Calculated properties

Q: What does RPBE give for the (312) face of HfNi₁₀ZnGa₈ (space group I4/m)?
A: The adsorption energy of C by RPBE is 2.07 eV.

Q: What does RPBE give for the (0001) surface of Co4SbTe7 (space group P3m1)?
A: The adsorption energy of C by RPBE is 3.86 eV, the adsorption energy of CH3 by RPBE is 0.89 eV and the adsorption energy of C less that of CH3 by RPBE is 2.96 eV.

Q: What does a learned potential, on a structure that the potential relaxed and DFT didn't give for Rb₂MnTeO₆ (space group P-3m1)?
A: The volume by a learned potential, on a structure that it relaxed and DFT didn't is 16.31 Å³ per atom, the formation energy by a learned potential, on a structure that it relaxed and DFT didn't is -1.618 eV per atom and the energy above rivals by a learned potential, on a structure that it relaxed and DFT didn't is 62 meV per atom.

Q: What does r²SCAN give for Sr2CrRuO8 (space group I-4m2)?
A: The net magnetic moment is 0.00 μB/atom.

Q: What does r2SCAN+rVV10 give for Hg₅Cd₁₁P₃₂ (space group P1)?
A: The volume is 23.0 Å³/atom.

Q: What does HSE give for TcIn₁₄Al₁₆SnSb₃₂ (space group P-42m)?
A: The calculated band gap is 0.26 eV.

Q: What does HSE give for ReHg₇P₁₆ (space group Amm2)?
A: The calculated band gap is 0.00 eV.

Q: What does r²SCAN give for the (110) face of RbMoSbO₆ (space group Ima2) (remark: perhaps lowered by a distortion)?
A: The surface energy is 1.04 J/m2.

Task: estimate the HSE06+D3 result for Ba₂Ca₂Cu₂Ga₂O₆SeS (space group Pmma).
Answer: volume 14.8 Å³/atom

Q: What does r²SCAN give for FeAlCrO4 (space group P4122)?
A: The density is 4.75 g/cm³, the energy above competing phases is 60 meV/atom and the cohesive energy is 5.70 eV/atom.

Task: estimate the r²SCAN result for K₂(NO₂)(NO₃) (space group P2₁/m).
Answer: formation energy -1.02 eV/atom

Task: estimate the r2SCAN+rVV10 result for Mg₂CdTeSe₂ (space group Cmc2₁).
Answer: depth of the self-trapped hole's level 0.76 eV and hole self-trapping energy 0.11 eV

Q: What does r²SCAN give for K₂Pb₂Si₂O₇ (space group P-3m1)?
A: The density is 5.19 g/cm³, the energy above competing phases is -52 meV/atom and the cohesive energy is 5.14 eV/atom.

Task: estimate the r²SCAN result for the (301) face of BiMg₂VO₆ (space group Pnma).
Answer: ionization energy 5.71 eV

Task: estimate the r2SCAN+rVV10 result for B2TeF6 (space group P3121).
Answer: volume 17.8 Å³/atom

Task: estimate the r²SCAN result for Sc₂Co₃Ga (space group P-3m1).
Answer: formation energy -0.29 eV/atom

Q: What does HSE give for Ca₃Ta₂O₈ (space group P-1)?
A: The net magnetic moment is 0.00 μB/atom.

Q: What does r2SCAN+rVV10 give for an Ag interstitial defect (Agᵢ) in Mg₂₅SnSe₂₇ (space group I4mm) (remark: may include the filling of a band)?
A: The binding energy of one added Ag atom is 0.08 eV.

Task: estimate the r2SCAN+rVV10 result for anhydrite (calcium sulfate).
Answer: density 3.02 g/cm³, energy above competing phases -272 meV/atom and cohesive energy 5.23 eV/atom
Experiment gives it a density of 2.93 g/cm³ (anhydrite, pigment, specific gravity) and a cohesive energy of 2887.8 kJ/mol (298 K, enthalpy of atomisation at 298.15 K).

Q: What does r2SCAN+rVV10 give for L10 PdZn (space group P4/mmm)?
A: The volume is 13.7 Å³/atom.
Measurements on PdZn (P4/mmm) find a volume of 14.06 Å³/atom (diffraction).

Q: What does HSE give for SnSe (tin selenide) (space group Imm2)?
A: The calculated band gap is 0.00 eV.
In experiments on SnSe (orthorhombic (GeS-type, Pnma)), the band gap is 0.89 eV (single crystal, 300 K, optical absorption).

Q: What does r2SCAN+rVV10 give for the (100) face of Mg₃Zn₁₂GeF₃₂ (space group C2)?
A: The surface energy is 0.81 J/m2.

Task: estimate the r2SCAN+rVV10 result for CsBiO₂ (space group C2/c).
Answer: formation energy -1.51 eV/atom

Task: estimate the r²SCAN result for LiZnGa3As4 (space group P-42m).
Answer: electron mass in the lightest direction 0.06 mₑ, electron mass in the heaviest direction 0.06 mₑ, electrons' distance to the next band at their edge 0.79 eV, electrons' least distance to the next band, among the states near their edge 0.70 eV, distance from the electrons' edge to the other spin's 0.00 eV and hole mass in the lightest direction 0.32 mₑ